- cubic GaN: DFT-PBEsol volume 11 Å^3/atom [experimental value: GaN (P63mc): volume = 11.52 Å³/atom (diffraction)]
- Ag2WBr6 (R-3), +0.75% biaxial strain in the (0001) plane: r²SCAN+rVV10 power reflection coefficient at 589 nm 16.57 %, n at 589 nm 2.091, extinction coefficient at 589 nm 0.686, n at 193 nm 2.324, extinction coefficient at 193 nm 0.911
- TiRh (P4/mmm), +1.5% uniaxial strain along [001]: TM (remark: doubtful: the average over energy may be far from the value at the Fermi level itself, and can even change the other way) density of electronic states g(E) within roughly 0.2 eV on either side of the Fermi level 1.200 states/eV per atom
- W5SiN6 (P3m1): DFT-PBEsol bulk modulus 312 GPa
- PtSSe (R3m), R3m order with 50% unlike pairs: rev-vdW-DF2 relative energy vs. the R-3m ordering with 25% heteroatomic pairs -0.934 meV atom⁻¹
- Hf3GeO8 (I-42m): DFT-PBEsol formation energy -3.1 eV/atom
- InCs2I5 (P4/mmm): DFT-PBEsol C33 31.02 GPa, C44 1.57 GPa, isotropic Poisson ratio (VRH) 0.343, isotropic aggregate VP 1.808 km s⁻¹, vt (polycrystal) 0.884 km s⁻¹, θD from elastic constants 80.86 K
- AlZnSbSe (R3m), on the lattice of CdAlSbSe: PET-OMat-S (machine-learned potential) (remark: doubtful: a control may not isolate what it is meant to, or may not be quite as described) bulk modulus 29 GPa
- Nb2WS4Se2 (P3m1), +4.5% biaxial strain in the (0001) plane: vdW-DF2 density of electronic states g(E) within roughly 0.2 eV on either side of the Fermi level 0.752 states/eV per atom
- Nb2TiSi2 (P4/mbm), -2.25% biaxial strain in the (001) plane: DFT-r2SCAN lattice parameter a 6.516 angstrom, cell length c 3.550 angstrom, mass per unit volume 6.387 g cm⁻³, mean nearest-neighbour distance 2.477 angstrom, shortest Nb–neighbor distance in the first coordination shell 2.557 angstrom, distance from Nb to its farthest first-shell neighbor 2.658 angstrom
- ordered Cs0.5Na0.5O (C2/c): sX-LDA theoretical lowest direct band-gap energy E_dir 3.294 eV
- MgBaF4 (Cmcm), +2% uniaxial strain along [010]: HSE06+BSE electron–hole binding energy of the lowest direct excitonic state 1.449 eV, spectral position of the lowest-energy bright exciton 7.817 eV, refractive index n at 589 nm with electron-hole interaction 1.536 [experimental value: unstrained MgBaF4 (Cmc21): refractive index = 1.4657 (at 589 nm, middle principal value)]